Computed values

According to DFT-r2SCAN, Pt4PdAu in P2/m has a volume of 15.6 Å³ per atom.

At the r²SCAN+rVV10 level, Tl2Pb2S3 in C2/m (-1% biaxial strain in the (001) plane) shows a lattice constant a of 13.80 Å, a lattice constant b of 4.103 Å, a lattice constant c of 6.834 Å, a density of 7.928 g/cm³, a mean distance to the nearest neighbour of 2.776 Å and a shortest distance from Tl to its first shell of neighbours of 2.898 Å.

At the optB86b-vdW level, PbSiGe6 in I-4 shows a volume of 25.3 Å³ per atom.

According to AM05, MgIn2GeN4 in I-4 has a volume of 13.8 Å³ per atom.

At the DFT (LDA) level, zinc silicate in I-42m shows an elastic Debye temperature of 400.2 K. Experimentally, Zn2SiO4 (willemite, R-3) has a Debye temperature of 815 K (298 K, calorimetric, effective value from room-temperature heat capacity).

According to DFT-PBEsol, Nb4Ru2Mo3 in P-3m1 has a density of states within about 0.2 eV of the Fermi level of 0.646 states/eV per atom, a shear modulus (Hill average) of 102.7 GPa, a Young's modulus (Hill average) of 270.9 GPa, an elastic constant C11 of 382.1 GPa, an elastic constant C12 of 179.4 GPa and an elastic constant C13 of 187.5 GPa.

At the SevenNet-0 (machine-learned potential) level, Hf3TiO8 in C2/m (-1.6% biaxial strain in the (001) plane) shows an energy relative to the unstrained cell of 5.404 meV/atom and a mean in-plane stress, positive in tension of -4.434 GPa.

According to rSCAN, hexagonal diamond Sn in P63/mmc has a density of states within about 0.2 eV of the Fermi level of 0.028 states/eV per atom.

According to DFT-r2SCAN, Pb2Sn2Se2TeS in Cm has a formation energy of -0.49 eV per atom.

According to WC, NbRh3Ga2 in P4/mmm has a density of states within about 0.2 eV of the Fermi level of 0.345 states/eV per atom.

At the DFT (LDA) level, In2Ga2BAs5 in I-4m2 shows a volume of 22.2 Å³ per atom.

At the vdW-DF2 level, ScGaAl2N4 in Pmm2 shows a bulk modulus of 156 GPa.

At the r²SCAN+D4+SOC level, La6As2Se3S in C2 (constrained to the La6P2Se3S lattice) shows a calculated band gap of 0.00 eV.

According to DFT-HSE06, CsH2As in C2 has a calculated smallest direct gap of 2.671 eV.

At the DFT-PBEsol level, Mn2FeCo3Si6 in C2/m shows a mean distance from Mn to its 8 nearest neighbours of 2.378 Å and a mean distance from Fe to its 8 nearest neighbours of 2.381 Å.

At the r²SCAN+rVV10 level, C5H3ClN2O2 in P1 (under 6 GPa) shows a volume of 9.1 Å³ per atom. Measurements on C5H3ClN2O2 (P1) at ambient pressure find a volume of 11.50 Å³/atom (100 K, diffraction).

According to PET-OMAD-S (machine-learned potential), Cd2Hg3S3Se2 in Imm2 has a formation energy of -0.35 eV per atom.

At the DFT-HSE06 level, Ca5Se4Te in I4/m (under biaxial strain of -3% in the (001) plane, other dimensions fixed) shows a calculated smallest direct gap of 3.230 eV.

According to DFT-HSE06, VAuGa in P-62m (remark: not the ground state) has a density of states within about 0.2 eV of the Fermi level of 0.306 states/eV per atom, a spin polarisation near the Fermi level of 41.02 % and a largest spin moment on one atom of 2.546 μB.

At the DFT-HSE06 level, In2GeS in R-3m shows a volume of 22.5 Å³ per atom.

At the rVV10 level, As2Sb2S3Te3 in R-3m shows a formation energy of -0.07 eV per atom.

According to HSE06+D3, As2SeSBr2 in Pm has a highest zone-centre vibration of the computed cell of 352.5 cm⁻¹ and an energy of mixing from AsSeBr and AsSBr in the P21/m structure of 3.008 meV/atom.

At the vdW-DF2 level, rock salt lead selenide in Fm-3m (under biaxial strain of +2.4% in the (110) plane, other dimensions fixed) shows a calculated band gap of 0.65 eV. Experiment gives unstrained PbSe (Fm-3m) a band gap of 0.28 eV (300 K).

According to DFT (LDA), AlGaSe5 in I-4 has a bulk modulus of 30 GPa.

According to vdW-DF2, ZnIn2SnN4 in Pmm2 has a volume of 16.1 Å³ per atom.

According to DFT-HSE06, InAsSnS in R3m (on the lattice of InSbSnS) has a calculated band gap of 0.00 eV.

At the rigid-ion Morse (force field) level, rock-salt ZnO in Fm-3m (-1.5% uniaxial strain along [111]) shows an energy relative to the unstrained cell of 1.935 meV/atom and a uniaxial stress, positive in tension of -4.527 GPa.

According to PET-OMat-S (machine-learned potential), L12 NbRh3 has a volume of 14.8 Å³ per atom. When NbRh3 (Pm-3m) is measured, the volume is 14.34 Å³/atom (diffraction).

According to DFT-HSE06, Ag2GeTe3 in Imm2 has a density of states within about 0.2 eV of the Fermi level of 0.108 states/eV per atom.

According to AM05+SOC, L12 CrNi3 in Pm-3m (+2% uniaxial strain along [001]) has a density of states within about 0.2 eV of the Fermi level of 1.212 states/eV per atom, a largest spin moment on one atom of 2.145 μB and a largest orbital moment on one atom, in size of 0.015 μB.

According to DFT-PBEsol, Ba2N2F in C2/c has a volume of 19.1 Å³ per atom.

According to DFT-HSE06, Na3MnH6 in R-3 (biaxially strained by -2.4% in the (11-20) plane) has a lowest optical phonon at the zone centre (negative if imaginary) of 70.64 cm⁻¹.